DFT results

crystal  symmetry  system  method  average volume per atom [Å^3/atom]  experiment
HgAg2GeTe4  I-4  -  r2SCAN meta-GGA  32.3  -
Mn2LaGe2  I4/mmm  -  r2SCAN meta-GGA  19.7  -
KAs  P2_12_12_1  -  r2SCAN meta-GGA  31.3  volume 34.11 Å³/atom (diffraction)
Mn3Ca2O8  C2/m  -  HSE06 hybrid DFT  11.4  volume 11.53 Å³/atom (diffraction)
Ca4NF5  Immm  -  r2SCAN+rVV10  14.7  -
InBiSe3  R3m  -  vdW-DF-cx  26.6  -
SnBaS3  P2_12_12_1  -  HSE06 hybrid DFT  30.1  -
Hf3CS3  P21/m  -  r2SCAN meta-GGA  17.7  -
Ti3Hf5N  P6_3/mcm  spin-restricted  r2SCAN meta-GGA  18.4  -
Ga3Dy  R-3m  -  r2SCAN meta-GGA  18.9  Ga3Dy (Pm-3m): volume 19.48 Å³/atom (diffraction)
Ca2BN  C2/m  -  r2SCAN meta-GGA  19.8  -
La3Cu4Sb4  Immm  -  r2SCAN meta-GGA  23.9  -
Ag2Se  Pnma  -  r2SCAN+rVV10  19.9  Ag2Se (P212121): volume 19.86 Å³/atom (290 K, diffraction)
NaFeW2O8  P2/c  -  r2SCAN+U  11.8  -
ScZnKTe3  Cmcm  -  r2SCAN+rVV10  30.4  -
Ga7BiAg8O16  P1  -  r2SCANh  14.0  -
CrCd4In7Sn4As16  I-4  -  r2SCANh  27.8  -
Ni7P4  P-6m2  -  r2SCAN meta-GGA  11.8  -
Ba4Si2O  P2_1/m  -  r2SCAN meta-GGA  34.1  -
Zn3Au6Sr2  R-3c  -  r2SCAN meta-GGA  20.5  -
Rb3BaNb4P8O32  C2/m  -  DFT (PBEsol)  15.7  -
Pb3La4  I-43d  -  r2SCAN meta-GGA  35.0  volume 33.81 Å³/atom (diffraction)
PdNbB  Cmcm  -  r2SCAN meta-GGA  12.5  -
Ti24CN15  R3  no spin  r2SCAN meta-GGA  11.2  -